Computed values

Formula; Symmetry; Case; Theory; Remark; Result; experiment
Ta2CO; P-6m2; -; r2SCAN; doubtful: it includes the strain energy of another functional's geometry; E_form -1.3 eV per atom; -
rhombohedral HgZnSeTe; R3m; -; LDA; doubtful; "Hill-averaged shear modulus G_H 16.71 GPa; E_Hill 45.37 GPa; second-order elastic constant C11 73.78 GPa; second-order elastic constant C12 40.99 GPa; second-order elastic constant C13 38.72 GPa; second-order elastic constant C33 96.54 GPa"; -
hexagonal sodium molybdenum selenide (Na2MoSe4); P-62m; -; PBE; -; "density 4.588 g/cm³; nearest-neighbor distance averaged over all atoms 2.664 Å; a-axis length 12.94 Å; lattice parameter c 3.428 Å; average Mo-site bond length (6 nearest neighbors) 2.531 Å"; -
trigonal Co5PdNi4 intermetallic; P3m1; under biaxial strain of -2.25% in the (0001) plane, other dimensions fixed; PBEsol; -; net magnetization 1.1 μB/atom; -
tetragonal ZrV2 intermetallic; I4/mmm; -; PET-OMat-S (machine-learned potential); -; E_form 0.1 eV per atom; -
trigonal TiCo3Al2 intermetallic; P-3m1; -; PET-OMat-S (machine-learned potential); -; E_form -0.6 eV per atom; -
zinc-blende cadmium(II) telluride; F-43m; -1% axial strain in the [111] direction; PET-OMAD-S+D3(BJ) (machine-learned potential); without LO-TO splitting; highest optical phonon frequency at Γ 155 cm⁻¹; unstrained CdTe (F-43m): highest zone-centre phonon = 141 cm⁻¹ (Raman scattering)
trigonal ordered In0.5Ga0.5P; P3m1; at p = 6 GPa; rSCAN; -; theoretical smallest direct gap 1.234 eV; In0.5Ga0.5P (alloy, F-43m) at ambient pressure: band gap = 1.9 eV (298 K, direct, random alloy (disordered Ga/In))